Relaxed structures from a DFT study of Sn on Sb's site in Sb2Se3 (Pnma)

They can include metastable forms and reference structures, such as a clean host or a free molecule. Learned potentials proposed many of the starting structures, and made any amorphous part.

A periodic cell (Sb23Se36Sn, net moment 1 μB), relaxed in HSE06:
60
Lattice="0 0 -11.609 0 -11.9659 0 -12.0115 0 0" pbc="T T T"
Sb -4.279 -8.934 -11.213
Sb -4.287 -4.933 -11.162
Sb -4.283 -0.928 -11.224
Se -10.461 -9.049 -10.943
Se -10.497 -5.051 -10.946
Se -10.483 -1.065 -10.94
Se -6.649 -8.974 -10.16
Se -6.649 -0.931 -10.166
Se -6.633 -4.958 -10.106
Sb -11.636 -11.029 -9.605
Sb -11.636 -7.05 -9.605
Sb -11.651 -3.052 -9.6
Se -3.485 -10.933 -9.413
Se -3.488 -6.957 -9.398
Se -3.504 -2.943 -9.396
Se -9.524 -11.013 -8.007
Se -9.522 -7.02 -8.015
Se -9.53 -3.038 -8.017
Sb -5.586 -10.918 -7.804
Sb -5.602 -6.939 -7.814
Sb -5.614 -2.938 -7.805
Se -0.633 -9.002 -7.258
Se -0.636 -5.016 -7.264
Se -0.635 -1.022 -7.262
Se -4.489 -4.93 -6.454
Se -4.468 -8.924 -6.438
Se -4.47 -0.944 -6.44
Sb -10.285 -9.027 -6.232
Sb -10.286 -5.04 -6.234
Sb -10.288 -1.056 -6.232
Sb -1.729 -10.979 -5.351
Sb -1.724 -6.996 -5.36
Sb -1.728 -2.998 -5.359
Se -7.538 -10.971 -5.155
Se -7.546 -6.986 -5.17
Se -7.554 -2.98 -5.157
Se -11.382 -10.997 -4.319
Se -11.384 -7.006 -4.316
Se -11.386 -3.023 -4.32
Sb -6.413 -8.982 -3.788
Sb -6.43 -4.986 -3.818
Sb -6.409 -0.985 -3.784
Se -2.486 -8.987 -3.57
Se -2.501 -4.999 -3.578
Se -2.485 -1.011 -3.57
Se -8.543 -8.949 -2.207
Se -8.546 -4.962 -2.225
Se -8.541 -0.975 -2.195
Sb -0.363 -8.966 -1.999
Sb -0.387 -4.981 -1.996
Sb -0.365 -0.995 -1.991
Se -5.247 -10.936 -1.571
Se -5.396 -6.948 -1.486
Se -5.392 -2.97 -1.483
Se -1.492 -10.959 -0.629
Se -1.52 -6.978 -0.638
Se -1.528 -2.979 -0.639
Sn -7.613 -10.939 -0.472
Sb -7.752 -6.956 -0.45
Sb -7.747 -2.967 -0.44

A periodic cell (Sb23Se36Sn, charge -1), relaxed in HSE06:
60
Lattice="0 0 -11.609 0 -11.9659 0 -12.0115 0 0" pbc="T T T"
Sb -4.33 -9.002 -11.253
Sb -4.331 -0.939 -11.248
Sb -4.248 -4.968 -11.123
Se -10.493 -5.019 -10.951
Se -10.493 -8.99 -10.934
Se -10.485 -1.046 -10.932
Se -6.605 -8.924 -10.072
Se -6.595 -4.986 -10.096
Se -6.606 -1.041 -10.071
Sb -11.642 -11.001 -9.603
Sb -11.667 -7.003 -9.606
Sb -11.663 -3.029 -9.612
Se -3.475 -10.96 -9.435
Se -3.427 -6.975 -9.414
Se -3.43 -2.986 -9.408
Se -9.519 -10.979 -8.024
Se -9.539 -6.984 -8.025
Se -9.538 -3.011 -8.025
Sb -5.559 -10.944 -7.823
Sb -5.535 -6.957 -7.835
Sb -5.542 -2.967 -7.831
Se -0.63 -8.968 -7.268
Se -0.628 -0.991 -7.27
Se -0.632 -4.98 -7.248
Se -4.436 -0.96 -6.451
Se -4.438 -8.959 -6.447
Se -4.429 -4.957 -6.419
Sb -10.279 -8.988 -6.239
Sb -10.271 -5.002 -6.234
Sb -10.278 -1.016 -6.24
Sb -1.733 -10.945 -5.358
Sb -1.728 -6.951 -5.366
Sb -1.727 -2.976 -5.371
Se -7.521 -7.003 -5.213
Se -7.521 -3.034 -5.21
Se -7.573 -11.001 -5.144
Se -11.376 -10.967 -4.333
Se -11.377 -6.987 -4.332
Se -11.377 -2.981 -4.332
Sb -6.405 -5.018 -3.87
Sb -6.473 -1.026 -3.751
Sb -6.478 -9.004 -3.749
Se -2.478 -8.958 -3.574
Se -2.472 -4.967 -3.575
Se -2.479 -0.979 -3.575
Se -8.605 -8.905 -2.237
Se -8.526 -4.995 -2.242
Se -8.597 -1.086 -2.24
Sb -0.35 -8.936 -2.009
Sb -0.343 -4.948 -2.003
Sb -0.352 -0.961 -2.012
Se -5.43 -10.969 -1.457
Se -5.394 -6.987 -1.501
Se -5.388 -2.99 -1.498
Se -1.504 -6.937 -0.661
Se -1.504 -2.956 -0.659
Se -1.488 -10.93 -0.646
Sb -7.75 -6.999 -0.477
Sb -7.747 -3.004 -0.48
Sn -7.891 -10.982 -0.292

A periodic cell (Sb23Se36Sn, charge +1), relaxed in DD-RSH-CAM:
60
Lattice="0 0 -11.609 0 -11.9659 0 -12.0115 0 0" pbc="T T T"
Sb -4.218 -8.92 -11.208
Sb -4.323 -4.936 -11.197
Sb -4.211 -0.947 -11.216
Se -10.463 -9.047 -10.954
Se -10.506 -5.056 -10.965
Se -10.49 -1.081 -10.944
Se -6.706 -9.095 -10.303
Se -6.689 -0.815 -10.304
Se -6.68 -4.96 -10.113
Sb -11.64 -11.032 -9.609
Sb -11.644 -7.055 -9.612
Sb -11.669 -3.058 -9.603
Se -3.491 -10.934 -9.387
Se -3.576 -6.984 -9.376
Se -3.591 -2.919 -9.37
Se -9.517 -11.014 -8.004
Se -9.523 -7.024 -8.016
Se -9.537 -3.038 -8.019
Sb -5.618 -10.919 -7.764
Sb -5.691 -6.939 -7.762
Sb -5.701 -2.939 -7.756
Se -0.644 -8.999 -7.261
Se -0.647 -5.019 -7.272
Se -0.649 -1.024 -7.267
Se -4.547 -4.932 -6.469
Se -4.486 -8.907 -6.415
Se -4.492 -0.954 -6.413
Sb -10.291 -9.028 -6.228
Sb -10.298 -5.038 -6.233
Sb -10.294 -1.054 -6.232
Sb -1.728 -6.994 -5.351
Sb -1.73 -2.997 -5.353
Sb -1.721 -10.978 -5.344
Se -7.516 -10.967 -5.182
Se -7.58 -6.995 -5.125
Se -7.6 -2.957 -5.115
Se -11.378 -10.999 -4.295
Se -11.388 -7.001 -4.295
Se -11.389 -3.033 -4.303
Sb -6.343 -8.98 -3.85
Sb -6.442 -4.978 -3.758
Sb -6.352 -0.984 -3.846
Se -2.485 -8.984 -3.56
Se -2.543 -4.998 -3.568
Se -2.477 -1.015 -3.559
Se -8.468 -9.067 -2.156
Se -8.578 -4.96 -2.215
Se -8.477 -0.845 -2.123
Sb -0.355 -8.962 -1.978
Sb -0.423 -4.981 -1.985
Sb -0.351 -1.001 -1.967
Se -4.963 -10.936 -1.729
Se -5.405 -6.934 -1.477
Se -5.404 -2.975 -1.476
Sn -7.259 -10.934 -0.658
Se -1.482 -10.961 -0.602
Se -1.55 -6.988 -0.612
Se -1.554 -2.966 -0.61
Sb -7.776 -6.953 -0.418
Sb -7.768 -2.969 -0.404

A periodic cell (Sb23Se36Sn, net moment 1 μB), relaxed in DD-RSH-CAM:
60
Lattice="0 0 -11.609 0 -11.9659 0 -12.0115 0 0" pbc="T T T"
Sb -4.272 -8.934 -11.214
Sb -4.28 -4.935 -11.165
Sb -4.276 -0.93 -11.225
Se -10.458 -9.052 -10.951
Se -10.494 -5.052 -10.956
Se -10.479 -1.066 -10.949
Se -6.647 -0.932 -10.155
Se -6.648 -8.973 -10.148
Se -6.632 -4.958 -10.095
Sb -11.647 -11.031 -9.616
Sb -11.646 -7.052 -9.616
Sb -11.661 -3.053 -9.611
Se -3.481 -10.933 -9.405
Se -3.483 -6.957 -9.39
Se -3.5 -2.945 -9.388
Se -9.527 -11.013 -8.013
Se -9.525 -7.02 -8.021
Se -9.534 -3.038 -8.023
Sb -5.594 -10.917 -7.795
Sb -5.609 -6.939 -7.805
Sb -5.621 -2.938 -7.795
Se -0.632 -9.002 -7.27
Se -0.634 -5.016 -7.275
Se -0.634 -1.022 -7.274
Se -4.465 -8.922 -6.428
Se -4.485 -4.929 -6.444
Se -4.467 -0.942 -6.43
Sb -10.28 -9.027 -6.227
Sb -10.281 -5.04 -6.229
Sb -10.283 -1.056 -6.228
Sb -1.735 -10.979 -5.356
Sb -1.73 -6.996 -5.365
Sb -1.734 -2.999 -5.364
Se -7.541 -10.972 -5.165
Se -7.548 -6.986 -5.181
Se -7.557 -2.981 -5.167
Se -11.383 -10.997 -4.307
Se -11.385 -7.006 -4.304
Se -11.387 -3.023 -4.308
Sb -6.405 -8.982 -3.797
Sb -6.421 -4.986 -3.827
Sb -6.4 -0.985 -3.793
Se -2.482 -8.987 -3.563
Se -2.498 -4.999 -3.571
Se -2.482 -1.011 -3.563
Se -8.547 -8.947 -2.217
Se -8.549 -4.962 -2.233
Se -8.544 -0.976 -2.205
Sb -0.351 -8.965 -1.989
Sb -0.376 -4.98 -1.986
Sb -0.354 -0.994 -1.981
Se -5.252 -10.936 -1.58
Se -5.396 -6.947 -1.496
Se -5.393 -2.969 -1.493
Se -1.495 -10.957 -0.62
Se -1.524 -6.976 -0.63
Se -1.531 -2.977 -0.63
Sn -7.626 -10.938 -0.468
Sb -7.758 -6.957 -0.447
Sb -7.754 -2.966 -0.437

A periodic cell (Sb23Se36Sn, charge -1), relaxed in DD-RSH-CAM:
60
Lattice="0 0 -11.609 0 -11.9659 0 -12.0115 0 0" pbc="T T T"
Sb -4.322 -9 -11.253
Sb -4.322 -0.942 -11.248
Sb -4.242 -4.969 -11.129
Se -10.49 -5.021 -10.958
Se -10.489 -8.993 -10.941
Se -10.481 -1.047 -10.94
Se -6.605 -8.926 -10.063
Se -6.594 -4.986 -10.086
Se -6.606 -1.038 -10.062
Sb -11.654 -11.002 -9.614
Sb -11.678 -7.005 -9.617
Sb -11.674 -3.03 -9.623
Se -3.472 -10.96 -9.428
Se -3.423 -6.975 -9.407
Se -3.427 -2.987 -9.4
Se -9.522 -10.979 -8.031
Se -9.542 -6.985 -8.032
Se -9.541 -3.01 -8.032
Sb -5.567 -10.944 -7.814
Sb -5.544 -6.958 -7.827
Sb -5.551 -2.965 -7.823
Se -0.629 -8.968 -7.28
Se -0.631 -4.98 -7.259
Se -0.628 -0.991 -7.282
Se -4.438 -8.958 -6.435
Se -4.426 -4.956 -6.411
Se -4.435 -0.959 -6.439
Sb -10.273 -8.988 -6.234
Sb -10.266 -5.001 -6.229
Sb -10.273 -1.015 -6.236
Sb -1.739 -10.946 -5.363
Sb -1.734 -6.951 -5.371
Sb -1.732 -2.977 -5.375
Se -7.574 -11.002 -5.156
Se -7.523 -7.005 -5.223
Se -7.523 -3.035 -5.22
Se -11.377 -10.967 -4.321
Se -11.377 -6.987 -4.32
Se -11.378 -2.981 -4.32
Sb -6.396 -5.018 -3.879
Sb -6.471 -9.006 -3.757
Sb -6.465 -1.026 -3.759
Se -2.474 -8.958 -3.567
Se -2.468 -4.967 -3.569
Se -2.475 -0.979 -3.568
Se -8.607 -8.906 -2.243
Se -8.53 -4.994 -2.25
Se -8.598 -1.084 -2.246
Sb -0.339 -8.935 -1.998
Sb -0.332 -4.947 -1.992
Sb -0.341 -0.96 -2.002
Se -5.43 -10.97 -1.468
Se -5.395 -6.987 -1.512
Se -5.39 -2.99 -1.509
Se -1.509 -6.936 -0.653
Se -1.508 -2.953 -0.651
Se -1.492 -10.929 -0.637
Sb -7.757 -6.998 -0.473
Sb -7.753 -3.004 -0.476
Sn -7.899 -10.981 -0.292
